Calculated properties

[GLLB-SC] ZnSO4 (anhydrous zinc sulfate) in F-43m, at p = 6 GPa: calculated smallest direct gap = 8.944 eV
[DFT-LDA] V2O5 (vanadia) in C2/m: formation energy = -2.41 eV per atom [measured: V2O5 (Pmmn): formation enthalpy -1558 kJ/mol (298 K)]
[PET-MAD-S 1.6 (machine-learned potential)] NbMoCSi in R3m, -2.4% isotropic strain within the (11-20) plane: energy relative to the unstrained cell = 16.18 meV/atom, mean in-plane stress, positive in tension = -8.338 GPa
[B3LYP+D3(BJ)-ATM] cubic cerium(IV) oxide: calculated smallest direct gap = 4.084 eV [measured: smallest direct gap 3.27 eV (cubic fluorite, powder, UV-vis absorption)]
[DFT (PBEsol)] Sc2BiAlO6 in R3, +1% uniaxial strain along [0001]: lattice constant a = 5.324 Å, lattice constant c = 14.46 Å, density = 5.920 g/cm³, mean distance to the nearest neighbour = 2.002 Å, shortest distance from Al to its first shell of neighbours = 1.935 Å, longest distance from Al to its first shell of neighbours = 1.980 Å
[DFT-LDA] MoRu in P-6m2, +1.6% isotropic strain within the (0001) plane: density of states within about 0.2 eV of the Fermi level = 0.985 states/eV per atom, mean Fermi velocity = 4.778 10⁵ m/s, energy relative to the unstrained cell = 13.58 meV/atom, mean in-plane stress, positive in tension = 8.915 GPa
[DFT (PBEsol)] CoNi3 in R-3m, under biaxial strain of +3% in the (0001) plane, other dimensions fixed: density of states within about 0.2 eV of the Fermi level = 1.357 states/eV per atom, mean Fermi velocity = 2.718 10⁵ m/s, spin polarisation near the Fermi level = -75.41 %, largest spin moment on one atom = 1.760 μB, energy relative to the unstrained cell = 30.69 meV/atom, mean in-plane stress, positive in tension = 14.17 GPa [measured: unstrained CoNi3 (alloy, Fm-3m): ordered moment 1.9 μB (for Co, neutron diffuse scattering)]
[DFT (PBE)] ordered Hf0.25Zr0.75O2 in Amm2, under biaxial strain of -1.5% in the (001) plane, other dimensions fixed: calculated band gap = 4.22 eV